{"formula": "L10 AuAg", "sg": "#123", "case": "-3% uniaxial strain along [100]", "xc": "DFT-LDA", "DOS near EF (about ±0.2 eV) [states/eV per atom]": 0.278, "Fermi velocity averaged over the Fermi surface [10⁵ m/s]": 12.69}
{"formula": "FeBr2", "case": "two-dimensional structure", "xc": "DFT (PBEsol)", "DOS near EF (about ±0.2 eV) [states/eV per atom]": 0.851, "electron spin polarization in an energy window around EF [%]": -100, "mean in-plane stiffness (2D Young's modulus) [N/m]": 38.86, "maximum spin magnetic moment on a single atom [μB]": 3.450}
{"formula": "Zr4Nb2C3N3", "sg": "P3m1", "xc": "DFT (PBEsol)", "atomic volume [Å³ per atom]": 11.7}
{"formula": "Li3SbO4", "sg": "#139", "case": "+0.8% biaxial strain in the (001) plane", "xc": "PET-OMAD-S (machine-learned potential)", "atomic volume [Å³ per atom]": 9.3, "expt.": "unstrained Li3SbO4 (P2/c): volume 9.49 Å³/atom (293 K, diffraction)"}
{"formula": "Mg5S3Te2", "sg": "R3m", "xc": "DFT (r2SCAN)", "calculated direct band gap [eV]": 1.975}
{"formula": "InSi2NbO8", "sg": "I-4m2", "xc": "LAK", "calculated direct band gap [eV]": 3.688}
{"formula": "La3Tl", "sg": "#221", "xc": "DFT (PBEsol)", "atomic volume [Å³ per atom]": 30.7, "expt.": "volume 33.75 Å³/atom (diffraction)"}
{"formula": "trigonal Te", "sg": "#152", "case": "+1% biaxial strain in the (0001) plane", "xc": "PBE+D3(BJ)", "remark": "doubtful: the gap is so narrow that the bands may be crossed or inverted", "calculated energy gap [eV]": 0.07, "expt.": "unstrained Te (P3121): band gap 0.33 eV (298 K)"}
{"formula": "ordered W0.5Mo0.5Se2", "case": "two-dimensional structure", "xc": "optB86b-vdW", "IP [eV]": 5.41}
{"formula": "Ni3Sn2Sb2", "sg": "#8", "case": "+1% biaxial strain in the (001) plane", "xc": "SevenNet-0 (machine-learned potential)", "total energy per atom referenced to zero strain [meV atom⁻¹]": 0.817, "mean biaxial stress (tension positive) [GPa]": 0.701}
{"formula": "L10 FePd", "sg": "#123", "xc": "DFT (PBE)", "DOS near EF (about ±0.2 eV) [states/eV per atom]": 0.697, "Fermi velocity averaged over the Fermi surface [10⁵ m/s]": 4.655, "electron spin polarization in an energy window around EF [%]": -61.09, "maximum spin magnetic moment on a single atom [μB]": 3.044, "expt.": "ordered moment 3.01 μB (for Fe, extrapolated from room temperature to 0 K, by neutron diffraction)"}
{"formula": "CsSrCl3", "sg": "#63", "case": "+0.75% biaxial strain in the (100) plane", "xc": "SevenNet-l3i5+D3(BJ) (machine-learned potential)", "atomic volume [Å³ per atom]": 34.3}
{"formula": "Co4ZnGa11", "sg": "#10", "xc": "DFT (PBE)", "E_form [eV per atom]": -0.26}
{"formula": "Ga2Al3As4P", "sg": "R3m", "xc": "SevenNet-0 (machine-learned potential)", "bulk elastic modulus [GPa]": 67}
{"formula": "ZrVMo2Si4", "sg": "#25", "case": "on the lattice of ZrTiMo2Si4", "xc": "WC", "DOS near EF (about ±0.2 eV) [states/eV per atom]": 0.601}
{"formula": "WMo2CrN4", "sg": "P-3m1", "xc": "WC", "DOS near EF (about ±0.2 eV) [states/eV per atom]": 0.463}
{"formula": "InAlN2", "sg": "R3m", "case": "on the lattice of InGaN2", "xc": "DFT-LDA", "calculated direct band gap [eV]": 0.725, "expt.": "Al0.5In0.5N (alloy, wurtzite, P63mc): optical gap 2.56 eV (film, sputtered on sapphire, degenerate n-type 10^20-10^21 cm-3, Burstein-Moss shifted)"}
{"formula": "KBiZr2O6", "sg": "#123", "xc": "DFT (PBEsol)", "E_form [eV per atom]": -2.59}
{"formula": "MgHgS2", "sg": "P-4m2", "xc": "DFT (PBE)", "calculated energy gap [eV]": 1.07}
{"formula": "ordered Sn0.5Ge0.5Te2", "case": "two-dimensional structure", "xc": "DFT (PBEsol)", "average distance from each atom to its closest neighbor [Å]": 2.823, "out-of-plane distance between the outermost atoms [Å]": 3.556, "lattice constant a [Å]": 3.888, "cell parameter along the b axis [Å]": 6.818, "⟨dNN⟩ (Te site, 3-fold coordination) [Å]": 2.857}
{"formula": "ordered Ta0.5Nb0.5N", "sg": "#25", "case": "+4.5% shear strain between [100] and [001]", "xc": "WC", "DOS near EF (about ±0.2 eV) [states/eV per atom]": 0.073}
{"formula": "K2SiF6", "sg": "Fm-3m", "case": "+1% biaxial strain in the (111) plane, other dimensions held", "xc": "DFT-LDA", "remark": "without LO-TO splitting", "highest optical phonon frequency at Γ [cm^-1]": 745, "expt.": "unstrained K2SiF6 (cubic, Fm-3m): highest zone-centre phonon 722 cm⁻¹ (powder, infrared and INS)"}
{"formula": "ZnSb2", "sg": "Pa-3", "xc": "optB88-vdW", "atomic volume [Å³ per atom]": 25.7}
{"formula": "epsilon-TaN", "sg": "#189", "xc": "DFT (PBEsol)", "DOS near EF (about ±0.2 eV) [states/eV per atom]": 0.100}